DFT results

Formula, Symmetry, Case, Functional, Remark, Result, lab value
InCuSb, #216, in the AgCuSb lattice, DFT (PBEsol), -, electron-phonon interaction constant lambda 0.361; electron mean free path λ (300 K) 14.18 nm, -
VW3CN3, #38, in the NbW3CN3 lattice, DFT (PBEsol), -, electron-phonon interaction constant lambda 0.549; electron mean free path λ (300 K) 4.924 nm, -
Pd, Fm-3m, -, DFT (PBEsol), -, electron-phonon interaction constant lambda 0.328; electron mean free path λ (300 K) 7.691 nm, -
IrCu3, #221, -, r2SCAN meta-GGA, -, electron-phonon interaction constant lambda 0.260; electron mean free path λ (300 K) 8.632 nm, -
RuRh, #59, in the RuPt lattice, DFT (PBEsol), -, electron-phonon interaction constant lambda 0.650; electron mean free path λ (300 K) 4.356 nm, -
ZrAlB4, #47, periodic 1/1 multilayer, DFT (PBEsol), -, electron-phonon interaction constant lambda 0.316; electron mean free path λ (300 K) 17.59 nm, -
full-Heusler LiIrGa2, -, -, DFT (PBEsol), -, electron-phonon interaction constant lambda 0.813; electron mean free path λ (300 K) 5.231 nm, "electron–phonon coupling constant 0.57 (polycrystal, by McMillan's formula, inverted McMillan formula from Tc and the Debye temperature)"
SrYIr4, F-43m, on the lattice of CaYIr4, r2SCAN meta-GGA, doubtful, electron-phonon interaction constant lambda 1.909; electron mean free path λ (300 K) 1.466 nm, -
LiPdGa2, Fm-3m, -, r2SCAN meta-GGA, doubtful: two programs disagree under PBEsol, electron-phonon interaction constant lambda 0.479, -
Ta3Rh5, #38, in the Mo3Rh5 lattice, DFT (PBEsol), -, electron-phonon interaction constant lambda 0.606; electron mean free path λ (300 K) 3.772 nm, -
Ir3Mg, #65, -, r2SCAN meta-GGA, -, electron-phonon interaction constant lambda 0.597; electron mean free path λ (300 K) 4.447 nm, -
dititanium carbide, #63, in the Ti2O lattice, r2SCAN meta-GGA, -, electron-phonon interaction constant lambda 0.335; electron mean free path λ (300 K) 6.184 nm, -
Mg2LiAg, Fm-3m, on the lattice of Mg2PtAg, DFT (PBEsol), -, electron-phonon interaction constant lambda 0.216; electron mean free path λ (300 K) 24.27 nm, -
ZnAlB4, Immm, -, r2SCAN meta-GGA, -, electron-phonon interaction constant lambda 0.390; electron mean free path λ (300 K) 24.56 nm, -
Ca2Cu3, Immm, -, r2SCAN meta-GGA, -, electron-phonon interaction constant lambda 0.285; electron mean free path λ (300 K) 10.37 nm, -
WMoRu4Ag2, #38, -, r2SCAN meta-GGA, -, electron-phonon interaction constant lambda 0.752; electron mean free path λ (300 K) 2.239 nm, -
Zr4CN2O, P2/m, on the lattice of Ti4CN2O, r2SCAN meta-GGA, -, electron-phonon interaction constant lambda 0.548; electron mean free path λ (300 K) 9.316 nm, -
iridium dioxide, #136, +2% [100] uniaxial strain, DFT (PBEsol), -, electron-phonon interaction constant lambda 0.157; electron mean free path λ (300 K) 16.06 nm, -
CuAg3In2, #10, -, r2SCAN meta-GGA, -, electron-phonon interaction constant lambda 0.440; electron mean free path λ (300 K) 12.39 nm, -
half-Heusler MgCuSb, -, -, r2SCAN meta-GGA, doubtful, electron-phonon interaction constant lambda 0.112; electron mean free path λ (300 K) 24.64 nm, -
La2CuAl3, #8, -, DFT (PBEsol), doubtful, electron-phonon interaction constant lambda 0.252; electron mean free path λ (300 K) 8.629 nm, -
NbTaW2Si2, #42, in the HfTaW2Si2 lattice, DFT (PBEsol), -, electron-phonon interaction constant lambda 0.854; electron mean free path λ (300 K) 2.272 nm, -
TaWGe2Si2, #65, -, r2SCAN meta-GGA, -, electron-phonon interaction constant lambda 0.233; electron mean free path λ (300 K) 14.28 nm, -
Hf3TiN4, Pmmm, -, DFT (PBEsol), -, electron-phonon interaction constant lambda 0.771; electron mean free path λ (300 K) 4.398 nm, -